Calculations on lanarkite-type dilead molybdate (under uniaxial strain of +2% in the [100] direction) with PET-MAD-S 1.6 (machine-learned potential) yield an atomic volume of 17.6 A^3/atom. Measurements on unstrained Pb2MoO5 (C2/m) find a volume of 16.98 Å³/atom (diffraction). With DFT-PBEsol, we obtain for Cu2CdSnO4 (space group P-3m1) an atomic volume of 14.5 A^3/atom. With PET-OMat-S (machine-learned potential), we obtain for Ni2PCl (space group P-4m2) ((110) in-plane biaxial strain of -0.8%) an atomic volume of 15.6 A^3/atom. With revPBE, we obtain for niobium-tin (space group Pm-3m) an atomic volume of 19.0 A^3/atom. As measured, Nb3Sn (Pm-3n) has a volume of 18.64 Å³/atom (diffraction). Calculations on TiMo (space group R-3m) (pressurized to 6 GPa) with DFT-PBEsol yield an atomic volume of 15.2 A^3/atom. Calculations on Ba2TeO5 (space group C2/c) with SevenNet-0 (machine-learned potential) yield an atomic volume of 16.7 A^3/atom. With PET-OMat-S (machine-learned potential), we obtain for fcc potassium an atomic volume of 73.6 A^3/atom. Measurements on K (Im-3m) find a volume of 71.77 Å³/atom (66 K, diffraction). Calculations on germanium dioxide (space group C2/c) ((001) in-plane biaxial strain of +0.5%) with DFT-PBEsol yield an atomic volume of 15.8 A^3/atom. In the lab, unstrained GeO2 (P42/mnm) shows a volume of 9.22 Å³/atom (diffraction). Calculations on β-gallium oxide (under uniaxial strain of +3% in the [010] direction) with GFN1-xTB (tight binding) yield an atomic volume of 11.3 A^3/atom. In experiments on unstrained Ga2O3 (C2/m), the volume is 10.44 Å³/atom (273 K, diffraction). Calculations on Cu2CoSn (space group Fm-3m) with DFT (r2SCAN) (remark: doubtful: the run may have ended in a false, metastable or unconverged electronic or spin state) yield an atomic volume of 13.7 A^3/atom. Calculations on BaPt5 (space group P6/mmm) ((11-20) in-plane biaxial strain of +1%) with PET-MAD-S 1.6 (machine-learned potential) yield an atomic volume of 19.5 A^3/atom. Calculations on Si7C (space group P-43m) ((001) in-plane biaxial strain of -4.5%) with MS2 yield an atomic volume of 16.2 A^3/atom. With DFT (LDA), we obtain for Fe2SeTe (space group P4mm) an atomic volume of 18.6 A^3/atom. Calculations on Ti2IrCo5 (space group Amm2) with DFT (LDA) yield an atomic volume of 11.3 A^3/atom. Calculations on beta-dimolybdenum nitride with CHGNet 0.3.0 (machine-learned potential) yield an atomic volume of 12.2 A^3/atom. As measured, Mo2N (I41/amd) has a volume of 11.76 Å³/atom (diffraction). Calculations on InGa4AlP6 (space group P3m1) with DFT-PBE yield an atomic volume of 21.7 A^3/atom. With PBE+U, we obtain for Sr4Ir3CrO12 (space group P-1) an atomic volume of 12.5 A^3/atom. Calculations on ZrMoC2 (space group R-3m) (under uniaxial strain of -2.4% in the [0001] direction) with DFT-PBE yield an atomic volume of 11.4 A^3/atom. Calculations on TaMo (space group Cmmm) with PET-OMAD-S (machine-learned potential) yield an atomic volume of 16.4 A^3/atom. With DFT-PBEsol, we obtain for zirconium carbide (space group R-3m) an atomic volume of 16.4 A^3/atom. As measured, ZrC (Fm-3m) has a volume of 12.98 Å³/atom (298 K, diffraction). Calculations on FeAs4 (space group C2/c) with DFT-PBEsol yield an atomic volume of 17.9 A^3/atom. Calculations on AuInS3 (space group C2/c) with PET-MAD-S 1.6 (machine-learned potential) yield an atomic volume of 22.2 A^3/atom. With DFT-PBEsol, we obtain for Ti2WGe6 (space group C222) ((001) in-plane biaxial strain of -3%) an atomic volume of 14.4 A^3/atom. With DFT-PBEsol, we obtain for Ge3ZrPtS7 (space group I4mm) an atomic volume of 22.0 A^3/atom. Calculations on MgAl (space group P2/m) (+1% uniaxial strain along [001]) with MEAM (force field) yield an atomic volume of 19.9 A^3/atom. Calculations on GaAl2PAs2 (space group I-4m2) (+1% biaxial strain in the (001) plane) with PET-OMAD-S (machine-learned potential) yield an atomic volume of 22.2 A^3/atom. With DFT-PBE, we obtain for Li2BiAsF12 (space group P-1) (under uniaxial strain of -0.5% in the [001] direction) an atomic volume of 13.8 A^3/atom. With DFT (r2SCAN), we obtain for B1 scandium antimonide an atomic volume of 25.5 A^3/atom. In experiments on ScSb (Fm-3m), the volume is 25.14 Å³/atom (diffraction). Calculations on ZnSn3O4 (space group P4mm) (pressurized to 1.5 GPa) with optB88-vdW yield an atomic volume of 17.8 A^3/atom. With PET-OMat-S (machine-learned potential), we obtain for PbFe2SnO6 (space group Fm-3m) an atomic volume of 12.0 A^3/atom. Calculations on IrCo2NiAl4 (space group Pmmm) ((001) in-plane biaxial strain of -2.25%) with DFT-PBEsol yield an atomic volume of 11.9 A^3/atom. With DFT-PBE, we obtain for Li3Cu3NAs (space group Pmmm) an atomic volume of 20.4 A^3/atom.